r²SCAN+SOC gives KMgRhH₆ (F4̄3m) a mean atomic volume of 10.4 Å3/atom.
MACE-MPA-0 (machine-learned potential) gives MgZrSiO5 (Cc) a lowest zone-centre optic mode frequency (negative when imaginary) of 102.8 cm^-1.
rev-vdW-DF2 predicts that SbSeBr (P3m1) (on the lattice of SbSeCl) has a mean nearest-neighbor separation of 2.855 Å and an average distance from the Br site to its 3 nearest neighbors of 3.007 Å.
DD-RSH-CAM predicts that N2O (Pnma) (at 1 GPa) has a calculated band gap of 11.03 eV.
vdW-DF-C09 predicts that Nb₂CrCu (Fm3̄m) has a mean atomic volume of 14.6 Å3/atom.
Experiment gives unstrained ZnP2 (P41212) a smallest direct gap of 2.46 eV (optical spectra). LDA gives α-zinc diphosphide (-2.25% [001] uniaxial strain, lateral dimensions fixed) a calculated smallest direct gap of 1.291 eV.
BEEF-vdW gives Ta₂Mo₂CN (Imm2) (remark: doubtful: it includes the strain energy of another functional's geometry) a formation enthalpy of -0.41 eV per atom.
HSE06 predicts that Cs2MoF5 (P4/mmm) (-0.75% biaxial strain in the (001) plane) (remark: not the ground state; without LO-TO splitting) has a maximum zone-center phonon frequency (no LO-TO splitting) of 509 cm^-1.
HSE06 gives PdPt₂Bi₂ (R3̄m) a lowest zone-centre optic mode frequency (negative when imaginary) of 75.58 cm^-1.
PBEsol gives RuMo₅Al₂ (P4̄m2) (remark: without LO-TO splitting) a maximum zone-center phonon frequency (no LO-TO splitting) of 364 cm^-1.
OFR2 gives TaAlPt₃ (Cmcm) a DOS within ~0.2 eV of EF of 0.332 states/eV per atom.
r²SCAN predicts that Cs₂GeP₂ (Ibam) (-3.6% (100) biaxial strain) (remark: without LO-TO splitting) has a maximum zone-center phonon frequency (no LO-TO splitting) of 374 cm^-1.
r²SCAN predicts that Li2Ba2ZrS5 (C2/m) (+0.5% biaxial strain in the (001) plane) has an a of 13.72 Å, a b lattice parameter of 4.048 Å, a unit-cell edge length c of 9.673 Å, a ρ of 3.798 g/cm3, a mean nearest-neighbor separation of 2.552 Å and a shortest center-to-vertex distance in the Zr coordination polyhedron of 2.534 Å.
MS0 gives La₂B₃C (Imm2) a formation enthalpy of -0.19 eV per atom.
PET-OMat-S (machine-learned potential) predicts that La2Ti4CoIr3 (Amm2) has a modulus of rigidity (Hill average) of 27.75 GPa, an E_VRH of 77.37 GPa, a highest Gamma-point phonon wavenumber of the calculated cell of 312.5 cm^-1, a mixing enthalpy with respect to I4/mmm LaTi₂Ir₂ and I4/mmm LaTi₂Co₂ of 2.722 meV/atom, a Poisson's ratio (Hill) of 0.394 and a longitudinal sound velocity vl (polycrystalline) of 4.123 km s⁻¹.
HSE06 predicts that KCdI₂Br (P4/mmm) has a calculated smallest direct gap of 1.420 eV.